Computed values

formula & symmetry & observed & functional & E_form [eV/atom] \\
\hline
Pt3Ta & P21/m, No. 11 & - & revPBE & -0.7 \\
double perovskite BiCl6Cs2Na & - & - & PBE0 & -1.7 \\
MgNb2O6 & Pbcn, No. 60 & formation enthalpy = -2.966 eV/atom (powder, DSC heat of reaction of MgO with Nb2O5) & BLYP & -2.9 \\
NaCl-type IRb & - & formation enthalpy = -328 kJ/mol (298 K) & revPBE & -1.5 \\